With DFT-PBEsol, we obtain for MnCo3 [P-6m2] (on the lattice of WCo3) an orbital moment of the most magnetic element of -0.003 μB.

With DFT-PBEsol, we obtain for Br2Cl4Pb3 [P-3m1] a volume of 29.1 Å³ per atom.

Calculations on AsCd4ISe2 [C2] with hybrid DFT (HSE06) yield a volume of 31.4 Å³ per atom.

Calculations on B2 LaSb with DFT-PBEsol yield a density of states within about 0.2 eV of the Fermi level of 0.900 states/eV per atom and a mean Fermi velocity of 3.399 10⁵ m/s.

With vdW-DF2, we obtain for Be7HgS5Se3 [P3m1] an onset of strong absorption (10 per μm) of 3.847 eV, a reflectance at 589 nm of 20.42 %, a refractive index at 589 nm of 2.647, an extinction coefficient at 589 nm of 0.060, a refractive index at 193 nm of 3.620 and an extinction coefficient at 193 nm of 2.061.

Calculations on AuCa2P [R3m] with LC-ωPBE+SOC yield a volume of 27.5 Å³ per atom.

Calculations on MnSn2 [I4/mcm] (+2.4% uniaxial strain along [001], other dimensions held) with PBEsol+DMFT yield a largest lasting moment of a d shell in the paramagnet of 2.306 μB and a largest instantaneous moment of a d shell of 2.837 μB.

Calculations on NaAg2AlF6 [Fm-3m] with MS-B86bl yield a formation energy of -2.21 eV per atom.

With DFT (r2SCAN), we obtain for CGe [P3m1] (at 20 GPa) a change in volume of -8.420 %.

Calculations on As5B3In5Sb3 [R3m] with DFT-PBEsol yield a formation energy of 0.37 eV per atom.

Calculations on ordered Al0.25Ga0.75Te0.75Se0.25 [Cm] (-1% biaxial strain in the (001) plane) with HSE06+D3 yield a lattice constant a of 6.845 Å, a lattice constant b of 3.956 Å, a lattice constant c of 17.19 Å, a density of 4.980 g/cm³, a mean distance to the nearest neighbour of 2.531 Å and a shortest distance from Ga to its first shell of neighbours of 2.440 Å.

Experiment gives unstrained CoFe (Pm-3m) a volume of 11.66 Å³/atom (diffraction). Calculations on CoFe [C2/m] (+1.5% biaxial strain in the (001) plane) with PET-OMat-S (machine-learned potential) yield a volume of 10.7 Å³ per atom.